DFT results

PBEsol+DMFT run on LiNbTe2 (lithium niobium telluride) (space group #194) finished: largest lasting moment of a d shell in the paramagnet = 0.060 μB, largest instantaneous moment of a d shell = 1.761 μB
DFT (PBEsol) run on MnPb2 intermetallic (space group #140) finished: lowest optical phonon at the zone centre (negative if imaginary) = 52.34 cm⁻¹
MACE-MPA-0 (machine-learned potential) run on InGa2AlO6 (space group R-3) finished: volume = 11 Å³/atom
DFT-LDA run on NbNi4 intermetallic (space group #87) finished: volume = 11 Å³/atom
DFT (PBEsol) run on LiZrPtIn (space group F-43m), -1% biaxial strain in the (001) plane finished: energy relative to the unstrained cell = 1.914 meV/atom, mean in-plane stress, positive in tension = -1.772 GPa
HSE06 hybrid DFT run on InTe (space group Fm-3m), -1% uniaxial strain along [111] finished: computed band gap = 0.0 eV [experimental value: unstrained InTe (I4/mcm): band gap 0.22 eV (polycrystal, optical absorption)]
PET-OMat-S (machine-learned potential) run on ScCuOTe (space group P4/nmm) finished: elastic constant C44 = 11.48 GPa, Poisson's ratio (Hill average) = 0.348, longitudinal speed of sound in a polycrystal = 4.232 km/s, transverse speed of sound in a polycrystal = 2.041 km/s, elastic Debye temperature = 264.6 K
HSE12s run on Ta3Pd2 intermetallic (space group #139), on the lattice of V3Pd2 finished: computed band gap = 0.0 eV
DFT (PBEsol) run on SrAl2Te4 (strontium aluminum telluride) (space group #97), on the lattice of CaAl2Te4 finished: computed smallest direct gap = 1.501 eV
HSE06 hybrid DFT run on ZnLiSbO4 (space group #82) finished: computed band gap = 3.9 eV
DFT-LDA run on PbLa2SnO6 (lead lanthanum tin oxide) (space group #146) finished: hole mass (harmonic mean over directions) = 2.151 m_e, shear modulus (Hill average) = 36.89 GPa, Young's modulus (Hill average) = 98.33 GPa, elastic constant C11 = 214.7 GPa, elastic constant C12 = 129.8 GPa
MS1 run on ordered AlAs0.8Sb0.2 (space group #119) finished: computed smallest direct gap = 1.633 eV